DFT results

formula & symmetry & system & experiment & theory & remark & ω_max(Γ) [cm⁻¹] \\
\hline
KNbO₃ & Pm3̄m & - & highest zone-centre phonon 826 cm⁻¹ (cubic, 710 K, LO3 mode, IR reflectance) & LAK & without LO-TO splitting & 479 \\
ordered BiOBr₀.₅I₀.₅ & P4mm & - & - & PBE+D3 & without LO-TO splitting & 438 \\
SiGe & R3m & +1% biaxial strain in the (0001) plane, other dimensions held & Si0.5Ge0.5 (diamond-type random alloy, Fd-3m): highest zone-centre phonon 490 cm⁻¹ (film, 300 K, Raman scattering) & DFT (PBEsol) & without LO-TO splitting & 449 \\
Li2BiAsCl12 & P-1 & - & - & DFT (PBE) & without LO-TO splitting & 307 \\
cubic antiperovskite Ba₃NAs & - & - & - & DFT (PBEsol) & without LO-TO splitting & 118 \\
ordered Hf₀.₅Zr₀.₅O₂ & P4̄m2 & biaxially strained by +1.6% in the (001) plane, cell otherwise fixed & - & DFT (PBEsol) & without LO-TO splitting & 634 \\
Ce₂Pt₂CdPb & Cm & - & - & MACE-MPA-0 (machine-learned potential) & without LO-TO splitting & 128 \\
CsCl-type RbI & - & - & RbI (Fm-3m): highest zone-centre phonon 76 cm⁻¹ (film, far-infrared transmission) & DFT (PBEsol) & without LO-TO splitting & 62 \\